DFT results

With r2SCAN+rVV10, we obtain for CoSe (P42/mnm) a volume of 21.5 A^3/atom. Measurements on CoSe (P63/mmc) find a volume of 15.12 Å³/atom (diffraction).

With HSE, we obtain for hexagonal N6 O2 W5 (P6_3/mmc, hexagonal) a volume of 10.8 A^3/atom.

With r2SCAN+rVV10, we obtain for cubic Cr1 K1 Se1 Te1 (F-43m, cubic) a volume of 25.6 A^3/atom.

With r2SCAN+U+rVV10, we obtain for monoclinic Bi1 Ni1 O6 Y2 (P2_1/c, monoclinic) a volume of 12.7 A^3/atom.

With r2SCAN+U, we obtain for tetragonal As1 Fe1 Li1 O4 (I-4, tetragonal) a volume of 13.2 A^3/atom.

With r2SCAN+rVV10, we obtain for tetragonal Ag1 Cd1 In1 Mg1 Te4 (I-4, tetragonal) a volume of 33.7 A^3/atom.

Calculations on tetragonal Bi1 Cd1 F4 La1 O2 (I4mm, tetragonal) with r2SCAN+rVV10 yield a volume of 15.5 A^3/atom.

Calculations on orthorhombic Fe1 O5 Sc1 Zn2 (Pmc2_1, orthorhombic) with r2SCAN+U yield a volume of 11.6 A^3/atom.

Calculations on hexagonal C4 Re3 W1 (P-6m2, hexagonal) with r²SCAN yield a volume of 10.1 A^3/atom.

Calculations on monoclinic F3 Mn1 (C2/c, monoclinic) with HSE yield a volume of 13.6 A^3/atom. Experiment gives it a volume of 12.55 Å³/atom (diffraction).

Calculations on orthorhombic In1 Ni1 O3 (Ibca, orthorhombic) with r2SCAN+U yield a volume of 11.3 A^3/atom.

Calculations on monoclinic Al1 Ca1 O2 (P2_1/c, monoclinic) with r²SCAN yield a volume of 12.7 A^3/atom.

With r²SCAN, we obtain for orthorhombic Al1 Cu1 Se3 Zn1 (C222_1, orthorhombic) a volume of 22.0 A^3/atom.

With r²SCAN, we obtain for orthorhombic Ca3 Nb1 O5 (Cmc2_1, orthorhombic) a volume of 13.2 A^3/atom.

With r2SCAN+U, we obtain for rhombohedral Co3 Mn1 O14 Y4 (R-3m, rhombohedral) a volume of 10.9 A^3/atom.

Calculations on orthorhombic Al1 F6 Rb1 Zn1 (Imma, orthorhombic) with r²SCAN yield a volume of 14.0 A^3/atom.